PBEsol gives Au<sub>2</sub>PbP<sub>2</sub> (Cmcm) ((001) plane strained biaxially by -1.5%) a volume of 20 Å³/atom. When unstrained Au2PbP2 (Cmcm) is measured, the volume is 20.64 Å³/atom (diffraction). PBE predicts that γ-zirconium monohydride has a lowest optical phonon at the zone centre (negative if imaginary) of 141.5 cm⁻¹. PBE+D3(BJ) gives LiZr<sub>4</sub>N<sub>4</sub>Cl<sub>4</sub> (R-3m) ((0001) plane strained biaxially by -1.5%) a volume of 16 Å³/atom. PBE+D3(BJ) gives Mo<sub>3</sub>TaS<sub>8</sub> (P-6m2) a density of 5.690 g/cm³, a mean distance to the nearest neighbour of 2.417 Å, a lattice constant a of 3.189 Å, a lattice constant c of 24.03 Å and a mean distance from the Ta site to its 6 nearest neighbours of 2.444 Å. HSE06 gives CdMnSe<sub>2</sub> (P3m1) a largest spin moment on one atom of 4.530 μB. PBEsol predicts that ZrTiO4 (C2/m) (+0.75% biaxial strain in the (010) plane) has a longest distance from O to its first shell of neighbours of 2.214 Å and a strain normal to the (010) plane of -0.579 %. PBEsol gives rock-salt SnSe (Fm-3m) a bulk modulus of 56 GPa. In the lab, SnSe (Pnma) shows a bulk modulus of 31 GPa (isothermal). LDA predicts that ordered Ge<sub>0.625</sub>Si<sub>0.375</sub> (Pmm2) has a theoretical band gap of 0.5 eV. PET-OMat-S (machine-learned potential) predicts that CrNbN<sub>2</sub> (Imma) has a shear modulus (Hill average) of 90.78 GPa, a Young's modulus (Hill average) of 244.1 GPa, a highest zone-centre vibration of the computed cell of 590.3 cm⁻¹, an energy relative to the P4/mmm order of -12.59 meV/atom, a Poisson's ratio (Hill average) of 0.345 and a longitudinal speed of sound in a polycrystal of 7.301 km/s. PBE0 predicts that ordered ZnS<sub>0.5</sub>Se<sub>0.5</sub> (P3m1) has a theoretical band gap of 3.0 eV. GW (G₀W₀@PBE) predicts that tetragonal perovskite barium titanate (+2% [100] uniaxial strain) has a theoretical band gap of 3.3 eV. In the lab, BaTiO3 (P4mm) shows a band gap of 3.2 eV (undoped). PBEsol gives rutile ruthenium dioxide a volume of 10 Å³/atom. Experimentally, it has a volume of 10.45 Å³/atom (diffraction). PBE predicts that YSc2N3 (P-3m1) has a bulk modulus of 181 GPa. MACE-MPA-0 (machine-learned potential) predicts that CaIrO3-type Ga2O3 (Cmcm) has a formation energy of -1.8 eV/atom. When Ga2O3 (C2/m) is measured, the formation enthalpy is -1089.8 kJ/mol (298 K). PET-OMAD-S (machine-learned potential) gives NbP (niobium phosphide) (P-6m2) a volume of 16 Å³/atom. PBEsol predicts that SrSc<sub>2</sub>TiO<sub>6</sub> (P4/mmm) (remark: doubtful: the gap is so narrow that the bands may be inverted) has an electron effective mass of 1.08 m_e. LAK gives a 2D form of GeSSe a theoretical band gap of 0.6 eV. PBE gives ordered Hf<sub>0.5</sub>Zr<sub>0.5</sub>N (P4/mmm) (remark: without LO-TO splitting) a highest zone-center phonon of 498 cm-1. PBE+D3(BJ) predicts that 1T-hafnium diselenide ((0001) plane strained biaxially by +1.5%) (remark: doubtful) has a hole mass (harmonic mean over directions) of 0.412 m_e. PBEsol gives Sr<sub>2</sub>TiSnO<sub>6</sub> (P4/mmm) (under +1.12% shear between [001] and [100]) (remark: doubtful) an electron effective mass of 1.79 m_e. PBE gives Na3LiBr4 (P-43m) a volume of 33 Å³/atom. LDA predicts that MgMn<sub>2</sub>Se<sub>4</sub> (Fd-3m) (alternating spin-up and spin-down (001) planes) has a magnetic moment of 0.0 μB/atom. PBE gives a sheet of SnSO4 (-0.5% biaxial strain in its plane) an ionization potential of 8.0 eV. HSE06 gives TiGe<sub>3</sub>O<sub>8</sub> (Immm) a theoretical smallest direct gap of 3.427 eV. PBE gives PbCdTe2 (C2/m) (-0.5% biaxial strain in the (001) plane) an energy relative to the unstrained cell of 0.420 meV/atom and a mean in-plane stress, positive in tension of -0.368 GPa. PBE gives Ta<sub>2</sub>ZrCN<sub>2</sub> (Pm) a mean distance from the Zr site to its 6 nearest neighbours of 2.282 Å. PBE predicts that MnFe2Pd2Ni7 (Pmm2) (+0.8% uniaxial strain along [010]) has a lattice constant a of 3.612 Å, a lattice constant b of 3.683 Å, a lattice constant c of 10.90 Å, a density of 9.047 g/cm³, a mean distance to the nearest neighbour of 2.532 Å and a shortest distance from Fe to its first shell of neighbours of 2.465 Å. r2SCAN gives Ni<sub>3</sub>Ag<sub>2</sub>CuSn<sub>2</sub> (Pmm2) a density of states within about 0.2 eV of the Fermi level of 0.492 states/eV per atom. r²SCAN+rVV10 gives TeMoSe<sub>6</sub> (P4/mmm) a density of states within about 0.2 eV of the Fermi level of 0.678 states/eV per atom. PBE+D3 gives half-Heusler MgAuSn (+1.2% [110] uniaxial strain) a volume of 23 Å³/atom. Measurements on unstrained MgAuSn (F-43m) find a volume of 21.95 Å³/atom (diffraction). PBE+D3 predicts that ordered GaP<sub>0.25</sub>As<sub>0.75</sub> (Amm2) (+2.4% [100] uniaxial strain) has a theoretical band gap of 0.4 eV. Experiment gives GaP0.25As0.75 (alloy, F-43m) a band gap of 1.72 eV (film, photoluminescence). rigid-ion Morse (force field) gives Zn<sub>3</sub>SiO<sub>5</sub> (R3m) a volume of 12 Å³/atom.